Computed values

Formula & Symmetry & Case & Functional & Atomic volume [Å³ per atom] & measured \\
\hline
BaSrTe$_{2}$ & R-3m & - & PBEsol+D3 & 38 & - \\
La$_{2}$Y$_{2}$PSbBi$_{2}$ & P2/m & - & PBEsol & 30 & - \\
MgTe & P4$_{2}$/mnm & at a pressure of 2 GPa & B1WC & 33 & MgTe (P63mc) at ambient pressure: volume 32.42 Å³/atom (diffraction) \\
Cr$_{2}$SiMoC$_{4}$ & P3m1 & - & mBEEF & 11 & - \\
TiSiO4 & F-43m & - & MACE-MPA-0 (machine-learned potential) & 21 & - \\
PdIn2 & Fm-3m & - & PBEsol & 21 & - \\
Si$_{3}$C$_{2}$Ge & I-4m2 & biaxially strained by -1.5% in the (100) plane & N12 & 12 & - \\
vacancy-ordered double perovskite Cs2PtCl6 & - & at 3 GPa & PBEsol & 25 & Cs2PtCl6 (Fm-3m) at ambient pressure: volume 29.35 Å³/atom (diffraction) \\
HfZrTiS6 & Cm & -2.4% uniaxial strain along [010] & PET-OMAD-S+D3(BJ) (machine-learned potential) & 19 & - \\
K4Pd2Te3Se & Cm & - & r2SCAN & 31 & - \\
ScGeSe$_{3}$ & R-3 & - & HSE06+D3(BJ) & 23 & - \\
Hg$_{2}$Cd$_{2}$Se$_{3}$Te & Pm & - & SG4 & 30 & - \\
ReSSe & F-43m & - & r2SCAN & 19 & - \\
Cu$_{2}$MgO$_{4}$ & I4$_{1}$/amd & - & PET-OMat-S (machine-learned potential) & 12 & - \\
vacancy-ordered double perovskite Cs$_{2}$TiCl$_{6}$ & - & - & mBEEF & 32 & volume 29.64 Å³/atom (diffraction) \\
Zn$_{3}$S$_{2}$Se & R3m & biaxially strained by +4.5% in the (0001) plane & PBEsol+U & 21 & - \\